Crystal	Space group	System	Theory	Remark	Result	experiment
monoclinic As₂CsO₇V	C2	-	CAM-B3LYP	-	net spin moment 0.18 μB/atom	-
rhombohedral BC₂V₆	R-3	(0001) in-plane biaxial strain of -1%	PBEsol+DMFT	-	largest screened d-shell local moment in the paramagnetic phase 0.142 Bohr magnetons; largest instantaneous d-shell magnetic moment 1.769 Bohr magnetons; mass enhancement factor 1.180	-
cubic perovskite CaNbO₃	-	-	optB88-vdW	-	average DOS within approximately ±0.2 eV of the Fermi level 0.248 states/eV per atom	-
monoclinic AlMg₂NaS₃Se	Cm	-	LDA	-	theoretical minimum direct band gap 2.905 eV	-
tetragonal C₄N₄NiZn	P4₂/mcm	under 3 GPa	r2SCAN	-	electron effective mass 1.51 mₑ	-
Heusler AlCo₂Ti	Fm-3m	[001] axis strained by +3%, remaining dimensions unchanged	PBEsol	-	average DOS within approximately ±0.2 eV of the Fermi level 0.552 states/eV per atom; mean magnitude of the group velocity on the Fermi surface 2.702 10⁵ m/s; spin polarisation near the Fermi level 50.34 %; maximum local spin moment 0.583 Bohr magnetons; E(ε) − E(0) 9.118 meV atom⁻¹; uniaxial stress (+ tensile, − compressive) 8.140 GPa	unstrained AlCo2Ti (Fm-3m): ordered moment = 0.35 μB (for Co)
cubic PtYb	Pm-3m	(111) in-plane biaxial strain of +1.2%	PET-OMat-S (machine-learned potential)	-	E(ε) − E(0) 3.173 meV atom⁻¹; average in-plane normal stress (+ tensile, − compressive) 2.097 GPa	-
Mg3La4Sn	R-3m	-	HSE06	-	theoretical energy gap 0.00 eV	-
rhombohedral LaAlO3	R-3c	+4.5% shear strain between [0001] and [11-20]	HSE12s	-	onset of the high-absorption region (α ≥ 10/μm) 6.465 eV; reflectivity R(λ = 589 nm) 11.38 %; refractive index at a wavelength of 589 nm 2.018; 589 nm extinction coefficient 0.000; refractive index at a wavelength of 193 nm 2.691; 193 nm extinction coefficient 0.113	unstrained LaAlO3 (R-3c): refractive index = 2 (at 1240 nm, spectroscopic ellipsometry)
tetragonal Pt₂Sn₂Y	I4/mmm	-	HSE06	doubtful: it includes the strain energy of another functional's geometry	formation enthalpy -0.79 eV/atom	-
monoclinic Cl₃IIn₂NaTl	Pm	-	PET-OMat-S (machine-learned potential)	-	K0 9 GPa	-
orthorhombic AlF₁₄In₂Sc₃	Imm2	-	PBEsol	-	formation enthalpy -3.34 eV/atom	-
trigonal Cr₃Hf₂N₆Nb	P3m1	-	PET-OMat-S (machine-learned potential)	-	V/N 10.2 Å3/atom	-
hexagonal FeSnU	P-62m	-	LDA	doubtful	net spin moment 0.36 μB/atom	-
rhombohedral O₃TiV	R3c	-	r²SCAN+rVV10	doubtful: it includes the strain energy of another functional's geometry	formation enthalpy -3.08 eV/atom	-
triclinic GeO₁₂Si₃Zn₄	P-1	under 7.5 GPa	rigid-ion Morse (force field)	-	V/N 8.5 Å3/atom	-